{"compound": "Hf₉Si₉C₁₇P", "space_group": "R3m", "method": "DFT-r2SCAN", "unit cell dimension a [Å]": 10.16, "c-axis lattice parameter [Å]": 16.31}
{"compound": "SiO₂(010) surface", "space_group": "Pna2₁", "system": "t_film = 10.7 Å", "measured": "SiO2 (amorphous): ionisation energy = 9.4 eV", "method": "DFT-r2SCAN", "ionization potential (IP) [eV]": 8.27}
{"compound": "WMoSi4", "space_group": "C2/m", "system": "(100) surface, 3.9 Å film", "method": "DFT-PBE", "workfunction [eV]": 4.47}
{"compound": "MnP-type PdSi(001) surface", "system": "t_film = 12.3 Å", "method": "DFT-PBE", "average DOS within approximately ±0.2 eV of the Fermi level [states/eV per atom]": 0.426}
{"compound": "Mg2SnSiN4", "space_group": "I-4", "system": "Sb substituting for Si, under +3% of biaxial strain in the (001) plane, 1 in 4", "method": "PBEsol+D3(BJ)", "remark": "doubtful: it includes the strain energy of another functional's geometry", "energy of substitution [eV]": 5.54}
{"compound": "Te", "space_group": "C2", "measured": "Te (P3221): volume = 33.77 Å³/atom (diffraction)", "method": "r²SCAN+D3(BJ)", "volume per atom [Å³ per atom]": 34.2}
{"compound": "TiMoN2", "space_group": "P-6m2", "system": "(11-20) surface, 5.7 Å film", "method": "DFT-PBE", "average nearest-neighbour interatomic distance [Å]": 2.047, "film thickness (nucleus to nucleus) [Å]": 4.199, "closest atom–atom distance [Å]": 1.984}
{"compound": "InGaSe₂", "space_group": "Cm", "system": "sheet, 3-layer slab", "method": "DFT (LDA)", "remark": "doubtful", "ionization potential (IP) [eV]": 5.31}
{"compound": "HfTiSe4", "system": "Cl substituting for Se (next to 2 Hf and 1 Ti) in a sheet, 4.17% Cl", "method": "DFT-PBE", "workfunction [eV]": 5.16}
{"compound": "Au2Cu2InSn", "space_group": "I4mm", "system": "(100) surface, 6.0 Å film", "method": "DFT-PBE", "remark": "doubtful: it includes the strain energy of another functional's geometry", "E_surf [J/m²]": 0.77}
{"compound": "Sn₃SiGe₄", "space_group": "Fmm2", "method": "GFN1-xTB (tight binding)", "volume per atom [Å³ per atom]": 26.2}
{"compound": "Al₃P₂As(112̄0) surface", "space_group": "P3m1", "system": "t_film = 5.9 Å", "method": "AM05", "conduction band minimum below the vacuum level [eV]": 4.97}
{"compound": "PtMoSe₃Te", "space_group": "P3m1", "system": "Te_{Pt}× center, 24-atom supercell, elemental reference states", "method": "rev-vdW-DF2", "E_f [eV]": 0.56}
{"compound": "Nb", "space_group": "Im-3m", "system": "Hf substituting for Nb, 1 in 32", "method": "PET-MAD-S 1.6 (machine-learned potential)", "energy of substitution [eV]": 0.09}
{"compound": "Mg2SSe", "space_group": "R3m", "system": "(11-20) surface, 10.1 Å film", "method": "DFT (LDA)", "average nearest-neighbour interatomic distance [Å]": 2.415, "film thickness (nucleus to nucleus) [Å]": 8.609, "closest atom–atom distance [Å]": 2.341}
{"compound": "baddeleyite-type TiO₂(001) surface", "system": "t_film = 12.3 Å", "measured": "TiO2 (phase not stated): electron affinity = 3.9 eV", "method": "DFT-PBEsol", "conduction band minimum below the vacuum level [eV]": 4.97}
{"compound": "HfMoN₂(112̄0) surface", "space_group": "P6̄m2", "system": "t_film = 5.4 Å", "method": "PET-OMat-S (machine-learned potential)", "E_surf [J/m²]": 1.30}
{"compound": "Ca₂As", "space_group": "I4/mmm", "method": "SevenNet-l3i5+D3(BJ) (machine-learned potential)", "volume per atom [Å³ per atom]": 26.4}
{"compound": "BAlIn₂Sb₂As₂", "space_group": "Amm2", "method": "PET-OMAD-S (machine-learned potential)", "E_form [eV/atom]": 0.09}
{"compound": "SiGe", "space_group": "Cm", "system": "V_{Si}× center (site 2 of 6), 36-atom supercell", "method": "DFT-PBE", "average outward displacement of the defect's nearest neighbors [Å]": -0.597, "maximum host-atom displacement Δr_max [Å]": 2.267}
{"compound": "LuNaSSe(100) surface", "space_group": "I4₁md", "system": "t_film = 11.2 Å", "method": "r²SCAN+SOC", "remark": "doubtful: it includes the strain energy of another functional's geometry", "E_surf [J/m²]": 0.40}
{"compound": "Li₂ClBr(112̄0) surface", "space_group": "P3m1", "system": "t_film = 12.0 Å", "method": "DFT-HSE06", "ionization potential (IP) [eV]": 8.08}
{"compound": "GaAl₃O₆", "space_group": "R3", "system": "Al_{Ga}× center, 40-atom supercell", "method": "DFT-PBEsol", "average outward displacement of the defect's nearest neighbors [Å]": -0.052, "maximum host-atom displacement Δr_max [Å]": 0.065}
{"compound": "MnCoPtNi", "space_group": "Pmm2", "system": "(110) surface, 6.4 Å film", "method": "DFT-PBEsol", "average nearest-neighbour interatomic distance [Å]": 2.463, "film thickness (nucleus to nucleus) [Å]": 4.554, "closest atom–atom distance [Å]": 2.411}